[GGA-PBE] HfSnO4 [Cmmm], +3% biaxial strain in the (001) plane: lowest q = 0 optical phonon frequency ν_opt (minus sign if imaginary) = 118.1 cm-1, average ε∞ = 4.590
[PET-OMat-S (machine-learned potential)] Na3As [P63/mmc, no. 194] (remark: without LO-TO splitting): maximum zone-center phonon frequency (no LO-TO splitting) = 201 cm-1
[r²SCAN] CsCu2Br3 [Cmcm, no. 63], -3.6% (001) biaxial strain (remark: doubtful: it relaxed to a cell whose proportions differ from the given one's by over 8%): calculated minimum direct band gap = 1.933 eV; vs experimental value: unstrained CsCu2Br3 (Cmcm): optical gap = 3.89 eV (powder, photoluminescence excitation peak at room temperature)
[GW (G₀W₀@PBE)] In2AlSb3 [P3m1, no. 156], +1% uniaxial strain parallel to [11-20] (remark: doubtful: the step to a band edge, which was taken from another method's bands, may not hold here): calculated electronic band gap = 0.9 eV
[GGA-PBEsol] Ni3Al5 [P4/mmm, no. 123], -1% (001) biaxial strain: strain energy = 1.217 meV atom⁻¹, average in-plane stress (σxx + σyy)/2 (tensile > 0) = -1.229 GPa
[GGA-PBEsol] IrNi3Cu2Al4 [P3m1]: mean atomic volume = 14 Å3/atom
[AM05] wurtzite AlN [P63mc], +0.75% biaxial strain in the (0001) plane: mean atomic volume = 11 Å3/atom; vs experimental value: unstrained AlN (P63mc): volume = 10.43 Å³/atom (diffraction)
[PET-OMAD-S+D3(BJ) (machine-learned potential)] Cs2PbSnI6 [Pmc21, no. 26], +0.75% (001) biaxial strain: mean atomic volume = 40 Å3/atom
[GW (G₀W₀@PBE)] wurtzite AlSb, applied [1-100]–[0001] shear of +3%: calculated electronic band gap = 1.6 eV; vs experimental value: unstrained AlSb (zincblende, F-43m): band gap = 1.6 eV (0 K)
[GFN1-xTB (tight binding)] zinc-blende GaAs [F-43m], +2% biaxial strain in the (110) plane, other dimensions held: strain energy = 7.655 meV atom⁻¹, average in-plane stress (σxx + σyy)/2 (tensile > 0) = 2.431 GPa
[MACE-MPA-0 (machine-learned potential)] In2GaAlS6 [P-6m2, no. 187]: single-crystal elastic constant C44 = 36.53 GPa, Poisson's ratio (Hill) = 0.334, longitudinal acoustic velocity (polycrystalline average) = 5.500 km s⁻¹, isotropic aggregate VS = 2.745 km s⁻¹, Debye temperature from elastic constants = 331.2 K
[MACE-MPA-0 (machine-learned potential)] ferruccite (NaBF4), applied [010]–[001] shear of +2.4%: strain energy = 0.246 meV atom⁻¹, shear stress component = 0.261 GPa
[PET-OMat-S+D3(BJ) (machine-learned potential)] GeSiO4 [Cmmm, no. 65], +1% uniaxial strain parallel to [100]: strain energy = 1.251 meV atom⁻¹, uniaxial stress (tension positive) = 4.507 GPa
[MACE-MPA-0 (machine-learned potential)] NbTiCN [Cm]: mean atomic volume = 10 Å3/atom
[GGA-PBEsol] ScAl3O6 [R32, no. 155], R32 configuration, 38% heteroatomic pairs: calculated electronic band gap = 5.0 eV
[GGA-PBEsol] Mg2CdZnO4 [P4/mmm, no. 123], +2% (110) biaxial strain: mean atomic volume = 11 Å3/atom